Q: What does r2SCAN+rVV10 give for a two-dimensional crystal of S4 Sn1 V1 (C2/m) (thickness of 2 layers)?
A: The electron affinity χ is 6.3 eV.

Task: estimate the rigid-ion Morse (force field) result for theta-alumina.
Answer: mean atomic volume 9 Å³ per atom
Experiment gives Al2O3 (C2/m) a volume of 9.37 Å³/atom (diffraction).

Q: What does PBE give for the (11-20) surface of Al2NP (R3m) (6.9 Å film)?
A: The ionisation energy is 5.3 eV.

Task: estimate the PBEsol result for Hf2TiC3 (P2/m).
Answer: lattice parameter a 4.521 angstrom, b-axis lattice constant 4.518 angstrom and c-axis length 7.135 angstrom

Q: What does r2SCAN give for rock-salt lead sulfide?
A: The theoretical E_g (direct) is 0.547 eV.
When PbS (Fm-3m) is measured, the smallest direct gap is 0.41 eV (rocksalt, 300 K).

Task: estimate the PBE result for the (110) surface of bcc Fe (Im-3m) (17.7 Å film).
Answer: density of states within about 0.2 eV of the Fermi energy 0.991 states/eV per atom, spin polarisation in the vicinity of the Fermi level 26.02 % and largest on-site spin moment 2.610 μB

Q: What does SevenNet-0 (machine-learned potential) give for the (110) surface of B2 NiMn (Pm-3m) (12.2 Å film)?
A: The γ_surf is 1.5 J/m^2.

Q: What does r2SCAN give for a Nb-for-Mo substitution in ordered W₀.₅Mo₀.₅S₁.₅Se₀.₅ (P3m1) (1 out of 4) (remark: doubtful: it includes the strain energy of another functional's geometry)?
A: The substitution energy is -0.5 eV.

Q: What does r2SCAN give for Ga5AlAs6 (P3m1)?
A: The lattice parameter a is 3.994 angstrom and the c-axis length is 19.77 angstrom.

Q: What does PBEsol give for ordered PdTe₀.₅Se₁.₅ (P2₁)?
A: The mean bond length at the Se site for 4-fold coordination is 2.586 angstrom and the mean bond length at the Te site for 4-fold coordination is 2.656 angstrom.

Task: estimate the MACE-MPA-0 (machine-learned potential) result for a Si-for-P substitution (next to 2 Al and 2 Ga) in ordered Ga₀.₅Al₀.₅P₀.₃₇₅As₀.₆₂₅ (Pm) (1 out of 6).
Answer: substitution energy 1.7 eV

Task: estimate the PBE+D3(BJ) result for niobium diselenide (P6₃/mmc).
Answer: mean atomic volume 21 Å³ per atom
As measured, it has a volume of 21.44 Å³/atom (diffraction).